Computed values

r²SCAN gives orthorhombic ordered Ge0.25Si0.75O2 (Fmm2) a V/N of 18.3 Å³ per atom.

GGA-PBE predicts that hexagonal Sr2AgAuAs2 (P-6m2) has a V/N of 25.5 Å³ per atom.

r2SCAN+rVV10 predicts that SnSe2 (Pa-3) has a V/N of 24.8 Å³ per atom. Experimentally, SnSe2 (P-3m1) has a volume of 25.64 Å³/atom (diffraction).

optB88-vdW predicts that orthorhombic TaNbS5 (Amm2) (external pressure of 3 GPa) has a V/N of 23.9 Å³ per atom.

SevenNet-l3i5 (machine-learned potential) predicts that cubic NaBiNb2O6 (Fm-3m) has a V/N of 13.3 Å³ per atom.

SevenNet-l3i5 (machine-learned potential) gives rhombohedral PbZnSe2 (R-3m) ((0001)-plane biaxial strain: -2.4%) a V/N of 23.6 Å³ per atom.

PBE+D3(BJ) predicts that hexagonal ReSTe (P-6m2) has a V/N of 20.1 Å³ per atom. In experiments on ReSTe (F-43m), the volume is 21.19 Å³/atom (diffraction).

PET-OMat-S (machine-learned potential) gives tetragonal dihafnium nitride (Hf2N) (P42/mnm) a V/N of 15.5 Å³ per atom.

GGA-PBEsol predicts that monoclinic PtPdGeSi (Pm) (under uniaxial strain of +2.4% in the [100] direction) has a V/N of 15.5 Å³ per atom.

GFN1-xTB (tight binding) gives rhombohedral Ti8C5 (R-3m) ((0001)-plane biaxial strain: -1.5%) a V/N of 11.6 Å³ per atom.

r2SCAN+rVV10 predicts that CaPbTi2O5S (Amm2) (at 5 GPa) has a V/N of 13.9 Å³ per atom.

GGA-PBEsol gives monoclinic ordered TiGe0.5Si1.5 (P2/c) ((001)-plane biaxial strain: -1%) a V/N of 14.0 Å³ per atom.